Ti2CO (R-3m), -1% biaxial strain in the (11-20) plane by PBEsol → calculated energy gap 0.00 eV
tetragonal CaNa2OF2 (No. 123), biaxially strained by -1% in the (001) plane by HSE06@PBE → calculated energy gap 3.83 eV
hexagonal Ru2B3 (No. 194), biaxially strained by +2% in the (10-10) plane, cell otherwise fixed by r2SCAN → average nearest-neighbor distance 2.074 Å, shortest bond length from B to its first coordination sphere 1.868 Å, longest center-to-vertex distance in the B coordination polyhedron 2.229 Å
wurtzite HgS, lattice fixed to that of CdS by mBJ → average electron effective mass 0.10 m₀; vs lab value: unstrained HgS (zinc blende, F-43m): electron mass = 0.05 m_e
MgO (Fm-3m), +2% uniaxial strain along [111] by rigid-ion Morse (force field) → volume 9.6 Å3/atom; vs lab value: unstrained MgO (Fm-3m): volume = 9.34 Å³/atom (diffraction)
MgSnO2 (P4mm), on the lattice of CdSnO2 by PBE → calculated energy gap 1.40 eV
trigonal Li2MgSiO4 (No. 164) by SevenNet-0 (machine-learned potential) → volume 11.0 Å3/atom; vs lab value: Li2MgSiO4 (P21/c): volume = 10.51 Å³/atom (diffraction)
WMo3S8, two-dimensional (2D) nanosheet by revPBE → calculated energy gap 0.00 eV
rhombohedral AlRuTi5C3 (No. 160), +1% uniaxial strain parallel to [0001] by r2SCAN → density of states within about 0.2 eV of the Fermi energy 0.431 states/eV per atom, E(ε) − E(0) 1.180 meV atom⁻¹, axial stress under uniaxial loading (tensile positive) 3.052 GPa
tetragonal Pt6MnSi (No. 123) by PBEsol (remark: not the ground state) → total magnetic moment per atom 0.00 μB/atom
rhombohedral BiFeO3 (R3c), +1.5% biaxial strain in the (0001) plane by PBEsol → lattice strain Δd/d_0 of the (0001) planes -1.231 %
Mo4S5Te3 (Pm), +2% uniaxial strain along [010] by PBE+D3(BJ) → E(ε) − E(0) 3.931 meV atom⁻¹, axial stress under uniaxial loading (tensile positive) 3.263 GPa